cubic BAs [F-43m], at 2.5 GPa by DFT-PBE -> electron effective mass 0.30 m0
half-Heusler TiRhSb by DFT-HSE06 -> calculated energy gap 1.5 eV
NaZnAs [P4/nmm] by PET-OMAD-S (machine-learned potential) (remark: without LO-TO splitting) -> highest Γ-point phonon frequency 223 1/cm
WC-type NbN [P-6m2] by PET-OMAD-S (machine-learned potential) -> C44 182.3 GPa, ν_H 0.239, aggregate compressional wave velocity V_P 8.096 km/s, transverse acoustic velocity v_T in polycrystalline form 4.740 km/s, Debye temperature (elastic) 710.8 K; vs experiment: NbN (hexagonal epsilon-NbN, P63/mmc): Poisson's ratio = 0.272 (ceramic, 300 K, ultrasonic interferometry), longitudinal speed of sound = 8.77 km/s (ceramic, 300 K, ultrasonic interferometry), transverse speed of sound = 4.91 km/s (ceramic, 300 K, ultrasonic interferometry), Debye temperature = 738 K (ceramic, 300 K, from elastic constants, ultrasonic interferometry)
beta-Tl by DFT-PBEsol -> average volume per atom 29 A^3/atom; vs experiment: volume = 29.25 Å³/atom (diffraction)
B1 SrS by PET-OMAD-S (machine-learned potential) -> average volume per atom 27 A^3/atom; vs experiment: volume = 27.14 Å³/atom (diffraction)
rock-salt MgS [Fm-3m] by GW (G0W0@LDA) -> calculated minimum vertical band gap 5.248 eV
TaNb2N3 [P-62m] by AM05 (remark: doubtful) -> electronic density of states near the Fermi level (within about 0.2 eV) 0.084 states/eV per atom
BeZnSeTe [P3m1], -1% (0001) biaxial strain by optB86b-vdW+U -> E_strain 1.911 meV per atom, average in-plane stress (tensile positive) -1.372 GPa
MgZnO2 [P-6m2], -1% uniaxial strain along [1-100] by rigid-ion Morse (force field) (remark: without LO-TO splitting) -> highest Γ-point phonon frequency 632 1/cm
bcc Ba by DFT (LDA) -> average volume per atom 50 A^3/atom; vs experiment: volume = 62.50 Å³/atom (5 K, diffraction)
Mo3Ag [Pm-3m] by DFT-PBE (remark: without LO-TO splitting) -> highest Γ-point phonon frequency 228 1/cm
alpha-LiAlO2 [R-3m], +1.6% (11-20) biaxial strain by HSE06@PBE -> calculated energy gap 8.0 eV
NaCl-type KH by DFT-PBEsol -> Hill shear modulus 11.47 GPa, E_Hill 27.58 GPa, C12 6.19 GPa, C44 10.10 GPa, ω_max(Γ) of the simulation cell 659.4 1/cm, ν_H 0.202
NiIn2 [I4/mcm] by DFT-PBEsol -> lowest zone-center optical phonon frequency (negative if imaginary) 87.93 1/cm, phonon-limited basal-plane resistivity at 300 K 8.911 micro-ohm cm, phonon contribution to the c-axis resistivity at 300 K 14.56 micro-ohm cm, electron-phonon interaction constant lambda 0.399, mean free path l_e of conduction electrons at 300 K 11.37 nm
AgInSe2 [R-3m] by PET-OMAD-S (machine-learned potential) (remark: without LO-TO splitting) -> highest Γ-point phonon frequency 158 1/cm; vs experiment: AgInSe2 (I-42d): highest zone-centre phonon = 219 cm⁻¹ (single crystal, polarised far-infrared reflectivity at room temperature)
AlBPSb [P3m1] by DFT-PBEsol (remark: without LO-TO splitting) -> highest Γ-point phonon frequency 660 1/cm
MgZnSe2 [P3m1] by DFT-PBEsol -> lowest zone-center optical phonon frequency (negative if imaginary) 49.18 1/cm, average high-frequency dielectric constant 5.978, direction-averaged CLTE at 300 K 5.356 ppm/°C, in-plane (⊥ c) coefficient of linear thermal expansion at 300 K 7.396 ppm/°C, CTE ∥ c at 300 K 1.277 ppm/°C, mean Gruneisen parameter ⟨γ⟩ (300 K) 0.555
SrSn2Sb2 [P-3m1] by PET-MAD-S 1.6 (machine-learned potential) -> average volume per atom 34 A^3/atom
L12 YPt3 [Pm-3m] by DFT-PBEsol -> average electron speed at the Fermi level 4.041 10⁵ m/s, Hill shear modulus 87.10 GPa, E_Hill 227.6 GPa, C11 282.6 GPa, C12 152.4 GPa, C44 105.9 GPa
L21 ZrCu2Al by r²SCAN+rVV10 (remark: doubtful: it includes the strain energy of another functional's geometry) -> ΔH_f -0.4 eV atom⁻¹
Zn2STe [P-4m2], +2.4% biaxial strain in the (001) plane by DFT-PBEsol -> average volume per atom 24 A^3/atom
Ru2P [Fm-3m] by DFT-PBEsol -> average volume per atom 14 A^3/atom; vs experiment: Ru2P (Pnma): volume = 13.09 Å³/atom (diffraction)
fcc La [Fm-3m] by DFT-PBEsol -> average volume per atom 34 A^3/atom; vs experiment: volume = 37.03 Å³/atom (diffraction)